{"formula": "Mg₂Rh₄GaSi", "sg": "P4/mmm, no. 123", "xc": "HSE06", "remark": "doubtful: it includes the strain energy of another functional's geometry", "energy of formation [eV/atom]": -1.0}
{"formula": "BaSrAuP", "sg": "F-43m, no. 216", "xc": "r²SCAN", "energy of formation [eV/atom]": -1.0}
{"formula": "Hf2ZrS4Te2", "sg": "P3m1", "case": "at 2 GPa", "xc": "r²SCAN+D3(BJ)", "lowest optical phonon at the zone centre (negative if imaginary) [cm⁻¹]": 24.08}
{"formula": "Ba₂Mg₂As₂O", "sg": "I4/mmm, no. 139", "xc": "PBEsol", "remark": "without LO-TO splitting", "top optical phonon [cm-1]": 384}
{"formula": "ordered IrGa₀.₅Al₀.₅", "sg": "P4/mmm, no. 123", "xc": "r²SCAN", "resistivity times mean free path, ρλ (in the basal plane) [10⁻¹⁶ Ω m²]": 19.49, "resistivity times mean free path, ρλ (along c) [10⁻¹⁶ Ω m²]": 22.08}
{"formula": "Pt₂PdSn", "sg": "P4/mmm, no. 123", "xc": "WC", "theoretical band gap [eV]": 0.0}
{"formula": "L12 TaAl₃", "xc": "r²SCAN", "volume [Å³/atom]": 16, "expt.": "TaAl3 (I4/mmm): volume = 15.75 Å³/atom (293 K, diffraction)"}
{"formula": "ZrZnGa", "sg": "F-43m, no. 216", "xc": "LDA", "density of states within about 0.2 eV of the Fermi level [states/eV per atom]": 0.537, "mean Fermi velocity [10⁵ m/s]": 4.795}
{"formula": "ordered SrSe₀.₂₅Te₀.₂₅S₀.₅", "sg": "Cmmm, no. 65", "xc": "r²SCAN+rVV10", "hole mass (harmonic mean over directions) [m_e]": 0.468, "energy of mixing from Sr4SeTe3 and Sr4SeS3 in the Cmmm structure [meV/atom]": 49.53}
{"formula": "Ag2Rh3Zn", "sg": "P4/mmm", "xc": "HSE06", "net moment [μB/atom]": 0.5}
{"formula": "ordered YFe₂Si₁.₅Ge₀.₅", "sg": "Amm2, no. 38", "case": "-1.2% (001) biaxial strain", "xc": "r²SCAN", "lowest optical phonon at the zone centre (negative if imaginary) [cm⁻¹]": 112.5}
{"formula": "TiMo₂Pt", "sg": "F-43m, no. 216", "xc": "PBEsol", "elastic Debye temperature [K]": 300.9}
{"formula": "MgHgBeS₃", "sg": "Imm2, no. 44", "case": "-4.5% (001) biaxial strain", "xc": "r²SCAN", "lowest optical phonon at the zone centre (negative if imaginary) [cm⁻¹]": 20.52}
{"formula": "ordered Sn₀.₅Si₀.₅S₀.₅Se₁.₅", "sg": "P3m1, no. 156", "case": "at the lattice parameters of SnGeSSe₃", "xc": "rVV10", "remark": "without LO-TO splitting", "top optical phonon [cm-1]": 390}
{"formula": "Al₆As₅Sb", "sg": "P3m1, no. 156", "xc": "PET-MAD-S 1.6 (machine-learned potential)", "volume [Å³/atom]": 24}
{"formula": "B₅N₄As", "sg": "Imm2, no. 44", "xc": "GFN1-xTB (tight binding)", "bulk modulus [GPa]": 297}